Calculated properties

compound	symmetry	system	method	remark	result	measured
CrVO4-type VPO4	Cmcm	-	GGA-PBE	not the ground state	maximum local spin moment 2.119 μ_B	ordered moment = 0.8 μB (for V, 2 K, neutron powder diffraction)
NaBe4VO7	P63mc	-	r2SCAN meta-GGA	-	maximum local spin moment 0.000 μ_B	-
LiMnO2 (lithium manganese dioxide)	Pmmn	+1% biaxial strain parallel to (010)	GGA-PBEsol	-	maximum local spin moment 3.387 μ_B; total energy per atom referenced to zero strain 1.379 meV/atom; direction-averaged in-plane stress σ_ip (positive for tension) 2.722 GPa	LiMnO2 (Pmmn): ordered moment = 3.69 μB (for Mn, at 11 K, by neutron diffraction, on a powder)
CrTaO4 (chromium(III) tantalate)	Cmmm	(001) biaxial strain, ε_∥ = -3%, ε_⊥ = 0	GGA-PBE	-	maximum local spin moment 2.750 μ_B; total energy per atom referenced to zero strain 32.74 meV/atom; direction-averaged in-plane stress σ_ip (positive for tension) -16.41 GPa	-
paraelectric hexagonal YMO	-	+2% biaxial strain parallel to (10-10)	DFT-LDA	-	maximum local spin moment 3.916 μ_B	unstrained YMnO3 (P63cm): ordered moment = 3.3 μB (for Mn, 10 K, neutron powder diffraction)
GeCrO3	P-1	-	r2SCAN meta-GGA	-	maximum local spin moment 3.640 μ_B	-
Ni3SeO6	R3	+1% biaxial strain parallel to (10-10)	r2SCAN meta-GGA	not the ground state	maximum local spin moment 1.646 μ_B	-
Ag2MnF4	I4/mmm	on the lattice of K2MnF4	GGA-PBEsol	-	maximum local spin moment 4.341 μ_B	-
Ca4Co6O13	Fmm2	-	PBE+U	-	maximum local spin moment 2.960 μ_B	-
ordered Cd0.25Zn0.75CrO3	Im-3	-	PBE+U	-	maximum local spin moment 2.340 μ_B	-
NiClI	R3m	external pressure of 2 GPa	PBE+D3(BJ)	-	maximum local spin moment 1.284 μ_B	-
MoMn2P12	C2/c	-	GGA-PBE	-	maximum local spin moment 0.000 μ_B	-